First-principles data

crystal & symmetry & system & method & remark & result & measured \\
\hline
RhVO4 & P43 & - & r2SCAN+U & - & energy of formation -1.8 eV/atom & - \\
KMn2FeO6 & Cmcm & - & r2SCAN+U & the magnetic order is undecided & net moment 0.0 μB/atom & - \\
triclinic WO3 & P-1 & - & r2SCAN+U & - & density 7.22 g/cm³; energy above competing phases -57 meV/atom & density = 7.16 g/cm³ (triclinic) \\
rutile VO2 & P42/mnm & - & SCAN & - & volume 10 Å³/atom & volume = 9.77 Å³/atom (diffraction) \\
AgTe4 & R-3m & (01-15) surface & r2SCAN+rVV10 & - & work function 5.0 eV & - \\
BiBr3 & R-3c & - & G0W0 with spin-orbit coupling & - & theoretical band gap 2.0 eV & - \\
Al2Os & Fddd & - & HSEsol & - & volume 14 Å³/atom & - \\
famatinite In0.25Ga0.75As & - & (110)-oriented surface & r2SCAN meta-GGA & - & surface energy 0.7 J/m2 & - \\
ordered Ga0.5Al0.5Te & P6_3mc & carriers: electrons & PBEsol, with HSE06's band energies & - & acoustic phonons' share of the electrons' resistance, to the nearest 5% 25 %; electrons' density-of-states mass on HSE06's bands 0.77 mₑ; valley factor of the electrons 3.3 & - \\
Ga2CaSi2As2 & P-3m1 & - & r2SCAN+rVV10 & - & shear modulus 53 GPa; Young's modulus 128 GPa & - \\
Ti4Zr2BaO13 & C2/m & (401)-oriented surface & r2SCAN meta-GGA & - & surface energy 0.4 J/m2 & - \\
Al2Cd2Te5 & C2 & - & r2SCAN+rVV10 & - & bulk modulus 32 GPa & - \\